zinc-blende BeTe, +1.5% biaxial strain in the (111) plane by r2SCAN meta-GGA => unit cell dimension a 5.709 Å, volumetric mass density 4.878 g/cm3, avg. NN distance r_NN 2.452 Å, minimum first-shell distance around Te 2.452 Å, maximum distance from Te to its first-shell neighbors 2.479 Å, out-of-plane strain ε_⊥ for the (111) orientation -0.572 %; vs observed: unstrained BeTe (sphalerite, F-43m): a = 5.626 Å (298 K); unstrained BeTe (zincblende, F-43m): density 5.09 g/cm³ (calculated density)
3R-AlAgO₂, -0.5% biaxial strain in the (0001) plane by r2SCAN meta-GGA => unit cell dimension a 2.865 Å, cell length c 18.40 Å, volumetric mass density 6.353 g/cm3, avg. NN distance r_NN 1.961 Å, minimum first-shell distance around O 1.911 Å, maximum distance from O to its first-shell neighbors 2.110 Å; vs observed: unstrained AlAgO2 (3-layer polytype, R-3m): a = 2.89, c = 18.27 Å (powder)
Al₂GaP₃ (I-4m2, No. 119), -1.2% uniaxial strain along [001] by r2SCAN meta-GGA => unit cell dimension a 3.883 Å, cell length c 16.18 Å, volumetric mass density 2.950 g/cm3, avg. NN distance r_NN 2.362 Å, minimum first-shell distance around Al 2.361 Å, maximum distance from Al to its first-shell neighbors 2.365 Å
CaZnGa2Al (F222) by r2SCAN meta-GGA => unit cell dimension a 5.869 Å, lattice constant b 5.875 Å, cell length c 11.06 Å, volumetric mass density 4.734 g/cm3, avg. NN distance r_NN 2.655 Å, average distance d_avg from Zn to the 8 nearest atoms 2.758 Å
Al₄GaAs₂Sb₃ (I-4m2, No. 119) by r2SCAN meta-GGA => unit cell dimension a 4.239 Å, cell length c 29.79 Å, volumetric mass density 4.298 g/cm3, avg. NN distance r_NN 2.577 Å
ZrY₂N₃ (P-3m1, No. 164) by r2SCAN meta-GGA => unit cell dimension a 3.367 Å, cell length c 8.319 Å, volumetric mass density 6.325 g/cm3, avg. NN distance r_NN 2.358 Å
tetragonal TiPbO₃ (P4mm, No. 99), +1.5% uniaxial strain along [110] by r2SCAN meta-GGA => unit cell dimension a 3.907 Å, volumetric mass density 7.817 g/cm3, avg. NN distance r_NN 2.005 Å, minimum first-shell distance around Pb 2.512 Å, maximum distance from Pb to its first-shell neighbors 2.824 Å; vs observed: unstrained TiPbO3 (tetragonal perovskite, P4mm): a = 3.899, c = 4.153 Å; unstrained TiPbO3 (tetragonal, P4mm): density 7.94 g/cm³ (calculated from crystal structure)
Cu₂SrO₂ (I4₁/amd, No. 141) by HSE06 hybrid DFT => unit cell dimension a 5.498 Å, cell length c 9.791 Å, volumetric mass density 5.536 g/cm3, avg. NN distance r_NN 1.962 Å; vs observed: a = 5.48, c = 9.82 Å, density 5.54 g/cm³ (single crystal, X-ray density, X-ray diffraction)
φ-AgIn2 (I4/mcm) by DFT (PBEsol) => unit cell dimension a 6.827 Å, cell length c 5.600 Å, volumetric mass density 8.588 g/cm3, avg. NN distance r_NN 2.892 Å; vs observed: a = 6.883, c = 5.615 Å (CuAl2 type)
AlGaIn₂P₄ (P3m1, No. 156), at 8 GPa by HSE06 hybrid DFT => unit cell dimension a 3.888 Å, cell length c 12.90 Å, volumetric mass density 4.426 g/cm3, avg. NN distance r_NN 2.366 Å, minimum first-shell distance around Ga 2.322 Å, maximum distance from Ga to its first-shell neighbors 2.358 Å
Cd₃Pd (Fmmm, No. 69) by r2SCAN meta-GGA => unit cell dimension a 5.867 Å, lattice constant b 5.836 Å, cell length c 8.664 Å, volumetric mass density 9.933 g/cm3, avg. NN distance r_NN 2.918 Å, average distance d_avg from Cd to the 12 nearest atoms 2.972 Å
AgKF₂ (P6₃/mmc, No. 194), -1.5% biaxial strain in the (11-20) plane by r2SCAN meta-GGA => unit cell dimension a 3.499 Å, cell length c 12.04 Å, volumetric mass density 4.729 g/cm3, avg. NN distance r_NN 2.513 Å, minimum first-shell distance around F 2.494 Å, maximum distance from F to its first-shell neighbors 2.882 Å
ordered In₀.₄Al₀.₆P (I-4m2, No. 119), at 3 GPa by HSE06 hybrid DFT => unit cell dimension a 3.944 Å, cell length c 27.91 Å, volumetric mass density 3.562 g/cm3, avg. NN distance r_NN 2.401 Å, minimum first-shell distance around P 2.356 Å, maximum distance from P to its first-shell neighbors 2.503 Å
LiYSSe (R3m) by r2SCAN meta-GGA => unit cell dimension a 3.986 Å, cell length c 19.00 Å, volumetric mass density 3.942 g/cm3, avg. NN distance r_NN 2.760 Å
Ga4AlP4As (Imm2), +1.6% biaxial strain in the (010) plane by r2SCAN meta-GGA => unit cell dimension a 3.952 Å, lattice constant b 3.860 Å, cell length c 27.92 Å, volumetric mass density 3.936 g/cm3, avg. NN distance r_NN 2.388 Å, minimum first-shell distance around Ga 2.378 Å
ZrSeTe (C2/m, No. 12), +0.8% uniaxial strain along [100] by r2SCAN+rVV10 => unit cell dimension a 14.62 Å, lattice constant b 3.891 Å, cell length c 6.738 Å, volumetric mass density 5.740 g/cm3, avg. NN distance r_NN 2.756 Å, minimum first-shell distance around Se 2.679 Å